{"compound": "LaNi4Rh", "space_group": "Cmmm", "method": "r2SCAN", "shear modulus [GPa]": 64, "Young's modulus [GPa]": 167}
{"compound": "NaYSe2O6", "space_group": "R3", "method": "r2SCAN+rVV10", "shear modulus [GPa]": 25, "Young's modulus [GPa]": 61}
{"compound": "OsTbB2", "space_group": "Pnma", "method": "r2SCAN", "shear modulus [GPa]": 135, "Young's modulus [GPa]": 335}
{"compound": "Ga3ZnCa2", "space_group": "Cm", "method": "r2SCAN", "shear modulus [GPa]": 42, "Young's modulus [GPa]": 102}
{"compound": "GeTe", "space_group": "Pnma", "method": "r2SCAN", "shear modulus [GPa]": 11, "Young's modulus [GPa]": 28, "expt.": "GeTe (R3m): shear modulus = 23.4 GPa (ultrasonic pulse-echo time of flight); GeTe (rhombohedral, R3m): Young's modulus = 58.5 GPa (ceramic, 300 K, derived from ultrasonic sound velocities)"}
{"compound": "AlPbIO6", "space_group": "P312", "method": "r2SCAN+rVV10", "shear modulus [GPa]": 55, "Young's modulus [GPa]": 142}
{"compound": "Nb2Sr6O11", "space_group": "P1", "method": "r2SCAN", "shear modulus [GPa]": 49, "Young's modulus [GPa]": 127}
{"compound": "Hf3Ir", "space_group": "I-42m", "method": "r2SCAN+rVV10", "shear modulus [GPa]": 35, "Young's modulus [GPa]": 96}
{"compound": "MgB4", "space_group": "Pnma", "method": "LDA", "shear modulus [GPa]": 118, "Young's modulus [GPa]": 288}
{"compound": "PdCo7", "space_group": "Fm-3m", "method": "r2SCAN", "shear modulus [GPa]": 90, "Young's modulus [GPa]": 234}
{"compound": "Cu15Ca2Li2", "space_group": "R-3m", "method": "r2SCAN", "shear modulus [GPa]": 46, "Young's modulus [GPa]": 121}
{"compound": "La2Ni2O5", "space_group": "C2/c", "method": "r2SCAN+U", "shear modulus [GPa]": 41, "Young's modulus [GPa]": 111}
{"compound": "AgMgY", "space_group": "P-62m", "method": "r2SCAN", "shear modulus [GPa]": 21, "Young's modulus [GPa]": 56}
{"compound": "BeZnO2", "space_group": "Pna2_1", "method": "r2SCAN", "shear modulus [GPa]": 88, "Young's modulus [GPa]": 228}
{"compound": "Ta3W2", "space_group": "I4/mmm", "method": "r2SCAN+rVV10", "shear modulus [GPa]": 68, "Young's modulus [GPa]": 186, "expt.": "Ta0.6W0.4 (alloy, Im-3m): Young's modulus = 290 GPa (polycrystal, powder metallurgy, read from smoothed curve)"}
{"compound": "MnTiO3", "space_group": "R3c", "method": "r2SCAN+U", "shear modulus [GPa]": 76, "Young's modulus [GPa]": 198}